{"formula": "bromine monochloride", "sg": "Cmcm", "case": "biaxial ε_∥ = +0.5%, (100) plane", "xc": "PBEsol+D4", "remark": "doubtful: it relaxed to a cell whose proportions differ from the given one's by over 8%", "cell volume per atom [Å3/atom]": 27.6}
{"formula": "Pt5Au", "sg": "P4/mmm", "case": "biaxial ε_∥ = +2.4%, (001) plane", "xc": "HSE12", "cell volume per atom [Å3/atom]": 15.4}
{"formula": "Ti3O", "sg": "R-3c", "lab value": "Ti3O (P-31c): volume = 13.72 Å³/atom (diffraction)", "xc": "DFT-r2SCAN", "cell volume per atom [Å3/atom]": 13.6}
{"formula": "zinc silicate", "sg": "I-42m", "case": "under 12 GPa pressure", "lab value": "Zn2SiO4 (R-3) at ambient pressure: volume = 12.42 Å³/atom (diffraction)", "xc": "DFT (LDA)", "cell volume per atom [Å3/atom]": 10.8}
{"formula": "Cr6MnCoSn4", "sg": "I4mm", "xc": "DFT-PBEsol", "remark": "doubtful", "cell volume per atom [Å3/atom]": 13.9}
{"formula": "Nb4CuAl", "sg": "I422", "xc": "DFT-PBEsol", "cell volume per atom [Å3/atom]": 16.3}
{"formula": "3R-NbS2", "sg": "R3m", "case": "-1% biaxial strain in the (0001) plane", "xc": "HSE06+D3(BJ)", "cell volume per atom [Å3/atom]": 17.8}
{"formula": "ordered Hg0.5Zn0.5S0.5Se0.5", "sg": "R3m", "xc": "DFT-r2SCAN", "cell volume per atom [Å3/atom]": 24.3}
{"formula": "Ir2PtNi", "sg": "I-4m2", "xc": "AM05", "cell volume per atom [Å3/atom]": 13.3}
{"formula": "V2Te", "sg": "P4/nmm", "xc": "optB88-vdW", "cell volume per atom [Å3/atom]": 18.9}
{"formula": "ordered Ga0.5Al0.5Sb", "sg": "R3m", "case": "biaxial ε_∥ = -1.2%, (0001) plane", "xc": "DFT-PBEsol", "cell volume per atom [Å3/atom]": 28.3}
{"formula": "CdSn2Se2Te", "sg": "P3m1", "case": "+3% biaxial strain in the (0001) plane", "xc": "DFT-r2SCAN", "cell volume per atom [Å3/atom]": 28.2}
{"formula": "MnWV4", "sg": "F-43m", "xc": "OFR2", "cell volume per atom [Å3/atom]": 13.6}
{"formula": "Ag2ZrCl6", "sg": "R-3", "case": "biaxial ε_∥ = -1%, (0001) plane", "xc": "rVV10", "cell volume per atom [Å3/atom]": 24.5}
{"formula": "AgGaSeTe", "sg": "I212121", "xc": "DFT (LDA)", "cell volume per atom [Å3/atom]": 26.7}
{"formula": "In4NAs3", "sg": "Pmm2", "xc": "r2SCAN+D3(BJ)-ATM+SOC", "cell volume per atom [Å3/atom]": 24.3}